Calculated properties

At the PBE+D3(BJ) level, CdHgZnTe3 (cadmium mercury zinc telluride) (P3m1) (remark: without LO-TO splitting) shows a highest optical phonon frequency at Γ of 184 1/cm.
According to MACE-MPA-0 (machine-learned potential), ZrNi5 intermetallic (F-43m) has a formation energy per atom of -0.32 eV per atom. When ZrNi5 (F-43m) is measured, the formation enthalpy is -210 kJ/mol.
At the LDA level, SrCaTi2O6 (strontium calcium titanium oxide) (I-42m) (under 4 GPa pressure) shows an average volume per atom of 10.9 Å^3/atom.
According to PBE, Ta2VC2Si (I4mm) (with the lattice vectors of Ta2NbC2Si) has a density of electronic states g(E) within roughly 0.2 eV on either side of the Fermi level of 0.378 states/eV per atom.
According to LDA, TaNbO5 (tantalum niobium oxide) (Pm) has a calculated min. direct gap of 2.429 eV.
At the rVV10 level, Bi5AsSe3Te3 (P3m1) shows a modulus of rigidity (Hill average) of 21.68 GPa, an E_Hill of 54.79 GPa, an elastic stiffness coefficient c11 of 77.95 GPa, an elastic stiffness coefficient c12 of 22.98 GPa, an elastic stiffness coefficient c13 of 26.82 GPa and an elastic stiffness coefficient c33 of 46.96 GPa.
At the PBEsol level, rutile HfO2 (P42/mnm) (+3% uniaxial strain along [110], other dimensions held) shows an E_strain of 14.60 meV per atom and an applied uniaxial stress (σ > 0 for tension) of 12.03 GPa.
At the LDA level, tetragonal PbO shows a highest zone-center phonon frequency of the computed cell of 423.6 1/cm.
According to r2SCAN, ordered Ga0.75Al0.25N (Cmmm) (with the lattice vectors of Sc3AlN4) (remark: without LO-TO splitting) has a highest optical phonon frequency at Γ of 545 1/cm.
At the PBEsol level, RuNi2Cu intermetallic (R3m) shows a bare c-axis plasma frequency ω_p,c of 3.591 eV, an orientation-averaged ρλ product of 6.576 10⁻¹⁶ Ω m², a ρ_0λ within the basal plane of 5.368 10⁻¹⁶ Ω m² and a ρλ product along [001] of 11.96 10⁻¹⁶ Ω m².
According to PBE, Sc2InGaO6 (scandium indium gallium oxide) (R32) (R32-type order, 0% pairs of dissimilar atoms) has a calculated band gap of 3.11 eV.
According to SCAN, VPtNi (Imm2) (+1% uniaxial strain along [100]) has a calculated band gap of 0.00 eV.
According to LDA, In3AlGa2N6 (P31m) has an average volume per atom of 12.8 Å^3/atom.
At the PBE0 level, β-CrPO4 (Cmcm) (+1.5% biaxial strain in the (001) plane) (remark: not the ground state) shows a calculated band gap of 4.29 eV.
According to PBEsol, MgCuF4 (Cmmm) has an average volume per atom of 11.1 Å^3/atom.
According to Tersoff (force field), ordered Si0.5Ge0.5 (P3m1) has an elastic stiffness coefficient c44 of 50.14 GPa.
According to PBEsol, BaReH9 (barium rhenium hydride) (P63/mmc) has an average volume per atom of 9.9 Å^3/atom.
At the PBE level, MoHfC2 (molybdenum hafnium carbide) (P-3m1) shows a formation energy per atom of -0.16 eV per atom.
At the BLYP level, HfVSiGe (Pmm2) shows an average volume per atom of 17.3 Å^3/atom.
At the PBEsol level, CoF2 (cobalt fluoride) (P42/mnm) ((001)-plane biaxial strain: -4.5%, cell clamped out of plane) (remark: doubtful: the gap is so narrow that the bands may be crossed or inverted) shows a calculated band gap of 0.04 eV.
At the RPBE+D3 level, Li2LaAl (Fm-3m) shows a minimum optical phonon frequency ω_min at the Γ point (imaginary modes negative) of 149.3 1/cm.
According to PBEsol, Pb2TiNbSe6 (lead titanium niobium selenide) (P-3m1) has an average volume per atom of 23.9 Å^3/atom.
According to PET-OMat-S (machine-learned potential), Cu2ClI (R-3m) has an average volume per atom of 20.1 Å^3/atom.
According to EAM (force field), CoPtNi6 intermetallic (Fm-3m) (remark: without LO-TO splitting) has a highest optical phonon frequency at Γ of 312 1/cm.
At the r2SCAN level, β-NiZn (Pm-3m) (uniaxial strain ∥ [001]: -1.2%) shows a minimum optical phonon frequency ω_min at the Γ point (imaginary modes negative) of 247.0 1/cm.
At the r2SCAN level, TiSiC2 (P3m1) (-1% isotropic strain within the (0001) plane) shows a harmonic average of the effective mass of holes over crystal directions of 0.671 m0, an E_strain of 3.457 meV per atom and an average in-plane normal stress (+ tensile, − compressive) of -4.235 GPa.
According to PBE, Mg4HfSiO8 (C2/m) (-1% uniaxial strain along [010]) (remark: doubtful) has a harmonic average of the effective mass of holes over crystal directions of 3.167 m0.
According to MEAM (force field), Cu (I4/mmm) has a ΔE vs. BCC of -4.53 meV per atom.
According to LDA, Y2Sc3AlN6 (yttrium scandium aluminum nitride) (Cm) has a calculated min. direct gap of 0.415 eV.
At the PBE level, kesterite Cu2ZnSnSe4 ([110], [001] shear strain component = +1.12%) shows an E_strain of 0.303 meV per atom and a shear stress component of 0.366 GPa.
At the PET-OMat-S (machine-learned potential) level, Co2GeS2Se (P21) (remark: without LO-TO splitting) shows a highest optical phonon frequency at Γ of 360 1/cm.
According to PET-OMat-S (machine-learned potential), InAl2N3 (indium aluminum nitride) (P3m1) (uniaxial strain ∥ [11-20]: +1%) has a minimum optical phonon frequency ω_min at the Γ point (imaginary modes negative) of 112.9 1/cm.